First-principles data

At the r²SCAN level, BiSb5Te9 in P3m1 (on the lattice of InSb5Te9) shows a theoretical energy band gap of 0.28 eV.

According to r²SCAN-L, aluminum antimonide in Cm, monoclinic has a theoretical energy band gap of 0.00 eV. In experiments on AlSb (phase not stated), the band gap is 1.6 eV (indirect, conduction minimum near X).

According to TPSS, BaAlBO3F2 in P63/m, hexagonal has a theoretical energy band gap of 6.52 eV. When BaAlBO3F2 (P-62c) is measured, the optical gap is 7.52 eV (UV absorption edge).

At the PBEsol+D3(BJ) level, ordered Cs2Mg0.5Cd0.5Sn in C2/m, monoclinic (C2/m ordering, 100% unlike pairs) shows a theoretical energy band gap of 0.32 eV.

According to SCAN, PtZn7 in Fm-3m (+1.5% biaxial strain in the (110) plane) has a theoretical energy band gap of 0.00 eV.

According to HSE, CuInGeS4 in I-4, tetragonal has a theoretical energy band gap of 2.55 eV.

According to PBEsol+DMFT, Ta4Pt5Pd in P4/mmm, tetragonal ([100] axis strained uniaxially by +1.5%) has a theoretical energy band gap of 0.00 eV.

At the GW (G₀W₀@HSE06) level, Ag2ScAlS2Te2 in C2, monoclinic (keeping the Ag2AlGaS2Te2 lattice) shows a theoretical energy band gap of 2.26 eV.

At the SCAN level, W3Se2Te4 in P3m1, trigonal ([1-100] axis strained uniaxially by -0.8%) shows a theoretical energy band gap of 0.39 eV.

At the HSE level, Zn3SSeTe in Imm2 shows a theoretical energy band gap of 1.90 eV.

According to WC, Ag4Al3 in I4mm, tetragonal has a theoretical energy band gap of 0.00 eV.

According to HSE, Ba3SSe2 in Immm has a theoretical energy band gap of 2.91 eV.

According to LDA, Sr4PdAg3 in R-3m, rhombohedral has a theoretical energy band gap of 0.00 eV.

According to mBEEF, niobium arsenide in I41md, tetragonal has a theoretical energy band gap of 0.00 eV. Experiment gives it a band gap of 0 eV (metallic, no gap).

At the optPBE-vdW level, BaSr2O3 in Immm, orthorhombic (Imm2-type ordering) shows a theoretical energy band gap of 2.58 eV.

According to LDA, VSnTeS2Se in Cm (on the lattice of NbSnTeS2Se) has a theoretical energy band gap of 0.00 eV.

At the HSE level, ordered In0.4Ga0.6As0.4Sb0.6 in Imm2, orthorhombic shows a theoretical energy band gap of 0.30 eV.

According to HSE, NaHg2GaS4 in Fmm2, orthorhombic has a theoretical energy band gap of 1.80 eV.

According to HSE, ordered Ba0.5Ca0.5Al2Se2Te2 in C222, orthorhombic ([010] axis strained by +1.5%, remaining dimensions unchanged) has a theoretical energy band gap of 2.87 eV.

At the HSE level, Ni3Ag6InSb in Cm, monoclinic ([010] axis strained uniaxially by -0.5%) shows a theoretical energy band gap of 0.00 eV.

At the HSE12 level, PuNTe in P4/nmm, tetragonal shows a theoretical energy band gap of 0.00 eV.

At the r²SCAN0 level, scheelite-type hafnium germanate (biaxially strained by +2.4% in the (110) plane) shows a theoretical energy band gap of 7.13 eV.

At the LDA level, Pd3In in Pm-3m, cubic (biaxially strained by +3.6% in the (110) plane) shows a theoretical energy band gap of 0.00 eV.

At the HSE06+D3 level, hydrogen chloride in Pnma, orthorhombic shows a theoretical energy band gap of 7.32 eV.

At the HISS level, 1T-Sc2CCl2 in P-3m1, trigonal shows a theoretical energy band gap of 2.02 eV.

At the r²SCAN+D3(BJ) level, C4H5NO3 in P212121, orthorhombic (under 1 GPa) shows a theoretical energy band gap of 4.59 eV.

According to GLLB-SC, Li4Nb4SO7 in Cm, monoclinic (biaxially strained by +2.25% in the (001) plane) has a theoretical energy band gap of 2.01 eV.

At the HSE level, Cu3S2Se in R3m, rhombohedral shows a theoretical energy band gap of 0.00 eV.

At the LDA level, CaCoSb2 in P4/nmm (at 6 GPa) shows a theoretical energy band gap of 0.00 eV.

According to LDA, ordered LiHf0.5Zr1.5N3 in Cm, monoclinic (under 2 GPa) has a theoretical energy band gap of 1.76 eV.

At the HSE06@PBE level, Zn2CdSe3 in Cmc21, orthorhombic shows a theoretical energy band gap of 1.96 eV.

At the r²SCAN level, Ta8Co3NiAl12 in R-3m shows a theoretical energy band gap of 0.00 eV.